How well do first-principles methods describe rhombohedral CrBr3?

Lattice constant c: calculated: r²SCAN+D4 18.53 Å; r²SCAN0 19.25 Å; DFT (PBEsol) 18.96 Å; HSE06 hybrid DFT 21.11 Å; DFT (PBE) 21.34 Å; BEEF-vdW 19.58 Å; LAK 18.67 Å; r2SCAN meta-GGA 19.16 Å; SCAN 18.95 Å; PBE0 21.11 Å; DFT-LDA 17.65 Å; vdW-DF3-opt2 18.09 Å; PBE+U 21.34 Å; r²SCANh 19.21 Å | measured: 18.2 Å (BiI3 type); 18.35 Å (BiI3 type); 18.3 Å (hexagonal, 298 K)
Highest zone-center phonon (calculated without LO-TO splitting): calculated: r²SCAN+rVV10 305 cm⁻¹; rev-vdW-DF2 291 cm⁻¹; r2SCAN meta-GGA 302 cm⁻¹; MS2 311 cm⁻¹; DFT (PBE) 290 cm⁻¹; r²SCAN0 317 cm⁻¹; vdW-DF3-opt2 293 cm⁻¹; DFT (PBEsol) 302 cm⁻¹; optB86b-vdW 293 cm⁻¹; DFT-LDA 305 cm⁻¹; HSE06 hybrid DFT 312 cm⁻¹; PET-OMat, harmonic, on a structure that the potential relaxed and DFT didn't 285 cm⁻¹; rVV10 283 cm⁻¹; r²SCAN+U+rVV10 306 cm⁻¹ | measured: 278 cm⁻¹ (rhombohedral BiI3 type, single crystal, Raman spectroscopy)